r2SCAN+rVV10 predicts that dimorphite (tetraarsenic trisulfide) has a modulus of rigidity of 7 GPa and a Young's modulus of 17 GPa.
r²SCAN predicts that Ga13Cs3As10 in #131 has a modulus of rigidity of 41 GPa and a Young's modulus of 98 GPa.
the study of doping limits (r2SCAN+rVV10, against HSE06's band edges) predicts that double perovskite Ba2NaIO6 has a p-type pinning energy relative to the VBM of 0.73 eV and an E_C − E_F at the n-type doping limit of 0.25 eV.
r2SCAN+rVV10 gives NbS3-I in P-1 a computed electronic band gap of 0.5 eV. As measured, it has a band gap of 1.0 eV (photoconduction edge).